Simulation summary

As₂O₂S₂Se [C2/c, no. 15] / CAM-B3LYP / calculated minimum vertical band gap: 4.555 eV
C₁₀H₁₀Br₄ [P2₁/c, no. 14], external pressure of 2 GPa / r2SCAN+D3(BJ) / calculated minimum vertical band gap: 3.066 eV
MgZn3S4 [P-43m] / TASK / calculated minimum vertical band gap: 4.056 eV; vs lab value: Zn0.75Mg0.25S (alloy, P63mc): band gap 3.95 eV (film, 300 K, optical transmission)
C₁₆H₄F₆P₂Se₂ [P-1, no. 2], external pressure of 3 GPa / HSE06+D3 / calculated minimum vertical band gap: 1.962 eV